Computed values

With HSE06+D3, we obtain for AgPtPS$_{2}$ [Cmc2$_{1}$] a volume per atom of 17.6 A^3/atom.
With HSE, we obtain for SrGa$_{2}$Sb$_{2}$O$_{7}$ [R32] a volume per atom of 17.1 A^3/atom.
Calculations on alpha-Ga$_{4}$GeO$_{8}$ with r²SCAN yield a volume per atom of 10.8 A^3/atom. As measured, it has a volume of 10.84 Å³/atom (diffraction).
With r²SCAN, we obtain for LiCo$_{2}$S$_{4}$ [Fd-3m] a volume per atom of 15.6 A^3/atom.
Calculations on Sr$_{2}$Au$_{3}$As [Fmmm] with GGA-PBEsol yield a volume per atom of 24.4 A^3/atom.
Calculations on Rb$_{3}$CuO$_{2}$ [P4$_{1}$2$_{1}$2] with r2SCAN+U yield a volume per atom of 23.3 A^3/atom. Measurements on Rb3CuO2 (P21/c) find a volume of 23.79 Å³/atom (diffraction).
Calculations on PtAlO$_{4}$ [I4$_{1}$md] with PBE0 yield a volume per atom of 9.8 A^3/atom.
Calculations on chromium [Pm-3n] with r²SCAN yield a volume per atom of 11.5 A^3/atom. Measurements on Cr (Im-3m) find a volume of 11.99 Å³/atom (diffraction).
Calculations on trigonal dititanium carbide [R-3m] (spin polarization neglected) with r²SCAN yield a volume per atom of 13.2 A^3/atom.
With r2SCAN+rVV10, we obtain for CdSbP [C2] a volume per atom of 26.3 A^3/atom.
Calculations on Nb$_{5}$Rh [C2/m] with r²SCAN yield a volume per atom of 17.2 A^3/atom.
With r2SCAN+U, we obtain for perovskite yttrium chromite a volume per atom of 10.9 A^3/atom.
Calculations on Sn4GeTe4Se [R3m] with r2SCANh yield a volume per atom of 31.0 A^3/atom.
Calculations on AgCuHgGeTe$_{4}$ [I-4] with r2SCAN+rVV10 yield a volume per atom of 29.8 A^3/atom.
With r2SCAN+rVV10, we obtain for CsBaBr$_{3}$ [R3c] a volume per atom of 45.4 A^3/atom.
Calculations on CePd2Ga3 [P6/mmm, No. 191] with r²SCAN yield a volume per atom of 17.9 A^3/atom. In the lab, CePd2Ga3 (P6/mmm) shows a volume of 17.88 Å³/atom (diffraction).
Calculations on beryllium hydroxide [P2$_{1}$2$_{1}$2$_{1}$] with HSE06+D3 yield a volume per atom of 7.1 A^3/atom. In experiments on it, the volume is 7.36 Å³/atom (50 K, diffraction).
With r2SCAN+rVV10, we obtain for chalcopyrite silver indium sulfide [I-42d] a volume per atom of 24.2 A^3/atom. Experiment gives it a volume of 24.16 Å³/atom (diffraction).
Calculations on NaCa3IrO6 [R-3c] with r²SCAN yield a volume per atom of 12.4 A^3/atom.
With optB86b-vdW, we obtain for BiAsTe$_{3}$ [R3m] a volume per atom of 31.2 A^3/atom.
Calculations on Y3SnC [Pm-3m] with optB86b-vdW yield a volume per atom of 22.9 A^3/atom.
Calculations on silver ditungstate [P-1] with r²SCAN yield a volume per atom of 13.7 A^3/atom. Measurements on Ag2W2O7 (P-1) find a volume of 13.88 Å³/atom (diffraction).
Calculations on FeCo4Ni8 [C2/m] with r²SCAN yield a volume per atom of 10.7 A^3/atom.
Calculations on moganite (silica) [C2/c] with r²SCAN yield a volume per atom of 12.6 A^3/atom. In experiments on it, the volume is 12.67 Å³/atom (298 K, diffraction).
Calculations on Zn3BeS4 [I-42m] with HSE yield a volume per atom of 18.4 A^3/atom.
With GGA-PBEsol, we obtain for RuBe$_{4}$ [Cmcm] a volume per atom of 9.0 A^3/atom.
With r2SCAN+U, we obtain for Rb$_{2}$BaCr$_{2}$O$_{8}$ [R-3m] a volume per atom of 16.6 A^3/atom.
Calculations on COS [R3m] with HSE06+D3 yield a volume per atom of 21.6 A^3/atom.
With r²SCAN, we obtain for TmRu$_{2}$ [P6$_{3}$/mmc] a volume per atom of 17.1 A^3/atom.
With r²SCAN, we obtain for Y$_{3}$Co$_{2}$Ge$_{3}$ [Cmcm] a volume per atom of 19.1 A^3/atom.
Calculations on (CH$_{3}$NH$_{3}$)$_{2}$ZnCl$_{4}$ [Cmce] with HSE06+D3 yield a volume per atom of 11.5 A^3/atom.
Calculations on Cu3SiTe4 [I-42m] with r²SCAN yield a volume per atom of 25.6 A^3/atom.